DFT results

crystal; symmetry; case; theory; result; experimental value
LuVAs2Cl2; Pm; -; PBE+D3(BJ); formation enthalpy -0.86 eV atom⁻¹; -
Ba2ZrSnO6; P4/mmm; using the Pb2ZrSnO6 cell parameters; AM05; calculated E_g (direct) 2.743 eV; unstrained BaZr0.5Sn0.5O3 (alloy, Pm-3m): band gap 4.2 eV (UV-vis diffuse reflectance at room temperature)
Ta2W2MoC5; C2; pressure: 8 GPa; DFT (PBE); density of electronic states g(E) within roughly 0.2 eV on either side of the Fermi level 0.496 states/eV per atom; -
ordered PbS0.2Te0.8; I4/mmm; pressure: 2 GPa; DFT (PBE); "length of lattice vector a 4.514 Å; lattice constant c 31.79 Å; crystallographic density D_x 8.095 g/cm^3; average nearest-neighbor distance 3.114 Å; shortest S–neighbor distance in the first coordination shell 2.943 Å; longest S–neighbour distance in the first coordination sphere 3.192 Å"; -
TiNi6Ge3Si3; P-6m2; -; DFT (PBEsol); "crystallographic density D_x 7.302 g/cm^3; average nearest-neighbor distance 2.393 Å; length of lattice vector a 4.922 Å; lattice constant c 7.611 Å; average nearest-neighbor distance at the 20-coordinate Ti site 2.965 Å"; -
Be3MgO4; I-42m; -; DFT (PBEsol); m_e* 0.46 mₑ; -
NbP; P6_3/mmc; NiAs-type input structure; DFT (PBEsol); "density of electronic states g(E) within roughly 0.2 eV on either side of the Fermi level 0.403 states/eV per atom; ΔE relative to Pnma -93.54 meV atom⁻¹"; -
Al2Te3; R3; -; PBEsol+D3(BJ); m_e* 0.27 mₑ; -